Simulation summary

compound & symmetry & case & experiment & functional & remark & result \\
\hline
Be3Hg2Si5As10 (310) surface & I-4 & - & - & r²SCAN+rVV10 & - & specific surface energy 0.9 J/m^2 \\
strontium ruthenium oxide (SrRu3O6) & C2/m & (001) surface plane & - & r²SCAN & - & specific surface energy 0.8 J/m^2 \\
orthorhombic dicalcium germanide & - & - & - & HSE06 & - & calculated VBM–CBM gap 0.7 eV \\
Ba12Zn12ZrSnS28 & I4/m & (231) surface & - & r²SCAN & - & specific surface energy 0.5 J/m^2 \\
calcite-type gallium borate & - & - & - & r²SCAN & - & self-trapping energy of the hole polaron 0.70 eV; depth of the hole polaron level 1.94 eV \\
TiGe2Si9N16 (10-1) surface & Pm & - & - & r²SCAN & - & specific surface energy 2.0 J/m^2 \\
sodium lithium nickel oxide (NaLi2Ni2O4) & C2/m & neutral O vacancy, in the oxygen-rich limit & - & r²SCAN+U & - & formation enthalpy 2.5 eV \\
potassium sodium barium oxide (K5Na13Ba9O18) & P31m & - & - & HSE06 & - & calculated VBM–CBM gap 3.6 eV \\
LiBiSeI2 & P3c1 & - & - & r²SCAN+rVV10 & - & enthalpy of formation -0.8 eV atom⁻¹ \\
SrGa2Te4 & Cccm & - & SrGa2Te4 (I4/mcm): band gap 0.93 eV (powder, 295 K, diffuse reflectance) & G0W0 with spin-orbit coupling & - & calculated VBM–CBM gap 1.2 eV \\
TaNbBC (111) surface & Cmcm & - & - & r²SCAN & on (111), O next to Ta, H to B and Ta & dissociation barrier of adsorbed H2O (r2SCAN) 0.40 eV; energy of the H2O dissociation transition state with the r2SCAN functional -0.63 eV; final-state energy for H2O dissociation onto adjacent sites (r2SCAN) -1.95 eV \\
Ga13Al14Ge2As27 (10-17) surface & R3 & - & - & r²SCAN & may be polar & specific surface energy 1.0 J/m^2 \\
Lu2Sc3O7 & Cm & (201) surface & - & r²SCAN & - & specific surface energy 1.5 J/m^2 \\
BaPb2Ti2O7 & Imm2 & - & - & r²SCAN & - & enthalpy of formation -2.7 eV atom⁻¹ \\
gold niobium sulfide (AuNb7S16) & P2/c & - & - & r²SCAN+rVV10 & - & ρ 4.79 g/cm³; cohesive energy (E_coh) 5.20 eV atom⁻¹; electronic density of states at the Fermi level N(EF) 0.243 per eV per atom \\
Ti2SnO6 & C2/c & - & - & r²SCAN & - & magnetic moment 0.0 Bohr magnetons per atom \\
intermetallic IrPd6Pt18Cu7 & R32 & - & - & r²SCAN & - & incompressibility 233 GPa \\
GeAs2Se4 & R-3m & - & - & HSE06+D3 & - & magnetic moment 0.0 Bohr magnetons per atom \\
cadmium telluride (Cd17Te2) & P321 & - & - & r²SCAN+rVV10 & - & magnetic moment 0.0 Bohr magnetons per atom \\
RbLiBa2Th4CO3F12 (001) surface & Cmmm & - & - & HSE06, as a correction to r²SCAN+rVV10 & - & HSE06 ionization potential 1.40 eV; electron affinity χ calculated with HSE06 -2.68 eV \\
N2S3O2 & C2/c & - & - & r²SCAN+rVV10 & - & ρ 2.23 g/cm³; ΔE vs. competing phases 309 meV per atom; cohesive energy (E_coh) 3.66 eV atom⁻¹ \\
LuOs2SiC & Cmcm & H at an interstitial site & - & r²SCAN & - & H binding energy (one added atom) -0.57 eV; ΔV on adding one H atom 1.8 Å³; H-induced change in net cell magnetic moment (one atom added) 0.00 μ_B \\
magnesium palladium telluride (Mg2Pd5Te) & Pbam & - & - & r²SCAN & - & enthalpy of formation -0.6 eV atom⁻¹ \\
sodium trioxovanadate(V) & Cmcm & - & NaVO3 (β, metamunirite, Pnma): density 2.92 g/cm³ (calculated from unit cell, X-ray) & r²SCAN+U+rVV10 & - & ρ 2.81 g/cm³; ΔE vs. competing phases 15 meV per atom \\
LiGdZn2N16H32Cl8 & P2/m & - & - & r²SCAN+rVV10 & the magnetic order is undecided & magnetic moment 0.1 Bohr magnetons per atom \\
Be2Zn3Al5As5Te5 & P222_1 & - & - & r²SCAN & - & magnetic moment 0.0 Bohr magnetons per atom \\
MgNb35N18 & Cm & (010) surface & - & r²SCAN & - & specific surface energy 2.8 J/m^2 \\
Cu3Nb4O14 & P21/c & - & - & r²SCAN & the magnetic order is undecided & magnetic moment 0.0 Bohr magnetons per atom \\
Mg2GaPN4 & Pmn2_1 & - & - & HSE06 & - & calculated Eg (direct) 4.07 eV; calculated Eg^SOC 4.07 eV; ρ 3.89 g/cm³; ΔE vs. competing phases 32 meV per atom \\
lanthanum indium sulfide (LaInS2) & P6_3/mmc & - & - & r²SCAN+rVV10 & - & ρ 4.62 g/cm³; ΔE vs. competing phases 150 meV per atom; cohesive energy (E_coh) 4.87 eV atom⁻¹ \\
iron nickel indium nitride (Fe3Ni3In2N2) & R-3m & (01-12) surface plane & - & r²SCAN & - & specific surface energy 1.2 J/m^2 \\
ReAu5Bi3Sb3As6 (10-10) surface & P-3 & - & - & r²SCAN & - & specific surface energy 0.4 J/m^2 \\